## Ge₆SSe₄Te [#1], neutral selenium antisite on the germanium site (site 6 of 6), supercell size: 24 atoms
SCAN0 results
remark: doubtful
calculated largest spacing between adjacent energy levels near the Fermi level: 0.450 eV
calculated E_LUMO − E_HOMO: 0.450 eV

## MoW₃Se₃Te₅ [#156], niobium on the tungsten site (next to 6 Se), 1 of 9 replaced
r2SCAN0 results
calculated largest spacing between adjacent energy levels near the Fermi level: 0.281 eV
calculated E_LUMO − E_HOMO: 0.000 eV

## Na2ThAs2 [P-3m1]
r2SCAN0 results
calculated largest spacing between adjacent energy levels near the Fermi level: 2.728 eV
calculated E_LUMO − E_HOMO: 2.728 eV

## MgHg3Zn2S6 [Cm], neutral S vacancy (next to 3 Hg and 1 Mg), 36-atom cell
GW (G₀W₀@r2SCAN) results
calculated largest spacing between adjacent energy levels near the Fermi level: 2.236 eV
calculated E_LUMO − E_HOMO: 2.236 eV

## stannite-type CdCu₂SiTe₄, palladium on the copper site, 1 of 8 replaced
hybrid DFT (HSE06) results
calculated largest spacing between adjacent energy levels near the Fermi level: 0.907 eV
calculated E_LUMO − E_HOMO: 0.000 eV

## strontium calcium iodide Sr₂CaI₆, selenium on the iodine site (next to 2 Ca and 1 Sr) in a sheet, 1 of 18 replaced
hybrid DFT (HSE06) results
calculated largest spacing between adjacent energy levels near the Fermi level: 2.806 eV
calculated E_LUMO − E_HOMO: 2.022 eV
total spin moment per cell: 1 Bohr magnetons
maximum site-projected spin moment: 0.619 Bohr magnetons

## Li2CdGeS4 [Pmn21], neutral Cd vacancy, 32-atom cell
DFT (r2SCAN) results
calculated largest spacing between adjacent energy levels near the Fermi level: 2.219 eV
calculated E_LUMO − E_HOMO: 0.352 eV
lab value: undoped Li2CdGeS4 (Pmn21): optical gap 3.15 eV (powder, direct, diffuse reflectance)

## AlBAs₂ [#115]
hybrid DFT (HSE06) results
calculated largest spacing between adjacent energy levels near the Fermi level: 1.237 eV
calculated E_LUMO − E_HOMO: 1.237 eV

## LiNbO3-type ZnTiO3 [R3c], Cr substituting for Zn, 1 in 8
hybrid DFT (HSE06) results
calculated largest spacing between adjacent energy levels near the Fermi level: 3.594 eV
calculated E_LUMO − E_HOMO: 0.000 eV
total spin moment per cell: 4 Bohr magnetons
maximum site-projected spin moment: 2.705 Bohr magnetons
lab value: undoped ZnTiO3 (R-3): band gap 3.1 eV

## gallium aluminum phosphide Ga₆AlP₇ [#119]
hybrid DFT (HSE06) results
calculated largest spacing between adjacent energy levels near the Fermi level: 2.229 eV
calculated E_LUMO − E_HOMO: 2.229 eV

## Si₂SSe₃ [#8], antimony on the silicon site, doped with 8.33% antimony
B3PW91 results
calculated largest spacing between adjacent energy levels near the Fermi level: 1.597 eV
calculated E_LUMO − E_HOMO: 1.348 eV
total spin moment per cell: 1 Bohr magnetons
maximum site-projected spin moment: 0.224 Bohr magnetons

## Sr3Al2As4 [C2/c], Ti substituting for Al, 1 in 8
DFT (PBEsol) results
remark: doubtful
calculated largest spacing between adjacent energy levels near the Fermi level: 0.847 eV

## indium aluminum sulfide InAlS₂ [#46]
DFT (r2SCAN) results
calculated largest spacing between adjacent energy levels near the Fermi level: 1.476 eV
calculated E_LUMO − E_HOMO: 1.476 eV

## ilmenite-type SnZnO₃ [#148], platinum on the zinc site, 1 of 8 replaced
hybrid DFT (HSE06) results
calculated largest spacing between adjacent energy levels near the Fermi level: 1.355 eV
calculated E_LUMO − E_HOMO: 1.355 eV
lab value: undoped SnZnO3 (R-3): optical gap 3.7 eV (at an unstated temperature, by optical absorption)

## lead tin sulfide Pb₃SnS₄ [#11], antimony on the lead site (site 2 of 3), 1 of 12 replaced
DFT (r2SCAN) results
calculated largest spacing between adjacent energy levels near the Fermi level: 0.612 eV
calculated E_LUMO − E_HOMO: 0.000 eV

## fergusonite-type VYO₄, lead on the vanadium site, 1 of 4 replaced
LDA+U results
calculated largest spacing between adjacent energy levels near the Fermi level: 2.539 eV
calculated E_LUMO − E_HOMO: 0.000 eV
lab value: undoped VYO4 (I41/amd): optical gap 4.0 eV (approximate absorption edge)

## barium strontium calcium selenide BaSr₂CaSe₄ [#10]
DFT (r2SCAN) results
calculated largest spacing between adjacent energy levels near the Fermi level: 2.499 eV
calculated E_LUMO − E_HOMO: 2.499 eV

## strontium silver gold oxide Sr₂AgAuO₄ [#12]
DFT (PBEsol) results
calculated largest spacing between adjacent energy levels near the Fermi level: 1.493 eV
calculated E_LUMO − E_HOMO: 1.493 eV

## HgCdGeSe₄ [#82], neutral cadmium antisite on the mercury site, supercell size: 35 atoms
vdW-DF3-opt2 results
calculated largest spacing between adjacent energy levels near the Fermi level: 0.658 eV
calculated E_LUMO − E_HOMO: 0.658 eV

## Mo₃S₂Se₄, 2D form
HISS results
calculated largest spacing between adjacent energy levels near the Fermi level: 2.095 eV
calculated E_LUMO − E_HOMO: 2.095 eV

## InSbCl₆ [#149], neutral interstitial antimony, supercell size: 24 atoms
HSE06+D3(BJ) results
remark: doubtful: a missing or small moment may come from starting with too little spin, or none
calculated largest spacing between adjacent energy levels near the Fermi level: 1.795 eV
calculated E_LUMO − E_HOMO: 0.000 eV
total spin moment per cell: 0.000 Bohr magnetons
maximum site-projected spin moment: 0.000 Bohr magnetons

## rubidium manganese selenide Rb₂Mn₃Se₄ [#72], neutral manganese antisite on the rubidium site, supercell size: 36 atoms
r2SCAN0 results
remark: not the ground state; doubtful: the moment doesn't fit the electron count, so bands are partly filled on this k-mesh
calculated largest spacing between adjacent energy levels near the Fermi level: 2.365 eV
calculated E_LUMO − E_HOMO: 0.000 eV
total spin moment per cell: 64.5 Bohr magnetons
maximum site-projected spin moment: 4.555 Bohr magnetons

## barium lanthanum tantalum oxide Ba₂LaTaO₆ [#148], yttrium on the barium site, 1 of 8 replaced
BEEF-vdW results
calculated largest spacing between adjacent energy levels near the Fermi level: 3.836 eV
calculated E_LUMO − E_HOMO: 0.000 eV

## VMn₂PO₇ [#8]
AM05 results
calculated largest spacing between adjacent energy levels near the Fermi level: 1.182 eV
calculated E_LUMO − E_HOMO: 1.182 eV

## BiPO₄ [#63], selenium on the oxygen site (site 2 of 2), doped with 3.12% selenium
r2SCANh+SOC results
calculated largest spacing between adjacent energy levels near the Fermi level: 3.911 eV
calculated E_LUMO − E_HOMO: 3.911 eV
lab value: undoped BiPO4 (P21/c): band gap 3.92 eV (powder, diffuse reflectance)

## YFe2O4 [P2/m], Ga substituting for Fe, 1 in 8
HISS results
remark: doubtful: the cells may differ in a second way, such as a distortion that only some of them made, so their differences needn't come from the stated change
calculated largest spacing between adjacent energy levels near the Fermi level: 2.600 eV
calculated E_LUMO − E_HOMO: 2.600 eV
maximum site-projected spin moment: 4.117 Bohr magnetons

## stannite-type SnCdCu₂S₄, palladium on the tin site, 1 of 4 replaced
hybrid DFT (HSE06) results
remark: doubtful: a missing or small moment may come from starting with too little spin, or none
calculated largest spacing between adjacent energy levels near the Fermi level: 0.547 eV
calculated E_LUMO − E_HOMO: 0.000 eV
lab value: undoped SnCdCu2S4 (I-42m): band gap 1.45 eV

## scandium lead hafnium oxide Sc₂PbHfO₆ [#146]
M05 results
calculated largest spacing between adjacent energy levels near the Fermi level: 4.955 eV
calculated E_LUMO − E_HOMO: 4.955 eV

## wurtzite-stannite HgCu₂SiS₄, thallium on the mercury site, 1 of 4 replaced
sX-LDA results
remark: doubtful: a hybrid seldom loses a moment, so this one has probably kept a false state from its start
calculated largest spacing between adjacent energy levels near the Fermi level: 1.000 eV
calculated E_LUMO − E_HOMO: 0.000 eV
total spin moment per cell: 0.004 Bohr magnetons
maximum site-projected spin moment: 0.001 Bohr magnetons

## Pt₄Ti₄GeSi₃ [#160], neutral silicon vacancy (site 3 of 3), supercell size: 36 atoms
r2SCANh results
remark: doubtful: the moment doesn't fit the electron count, so bands are partly filled on this k-mesh
calculated largest spacing between adjacent energy levels near the Fermi level: 0.287 eV
calculated E_LUMO − E_HOMO: 0.000 eV
total spin moment per cell: 1 Bohr magnetons
maximum site-projected spin moment: 0.254 Bohr magnetons

## Zn2SiO5 [Imm2], B substituting for Si, 1 in 4
DD-PBE0 results
calculated largest spacing between adjacent energy levels near the Fermi level: 4.044 eV
calculated E_LUMO − E_HOMO: 1.083 eV
total spin moment per cell: 1 Bohr magnetons
maximum site-projected spin moment: 0.395 Bohr magnetons

## CsInBr3 [R-3], neutral Br vacancy, 30-atom cell
r2SCAN+D4+SOC results
calculated largest spacing between adjacent energy levels near the Fermi level: 0.387 eV
calculated E_LUMO − E_HOMO: 0.000 eV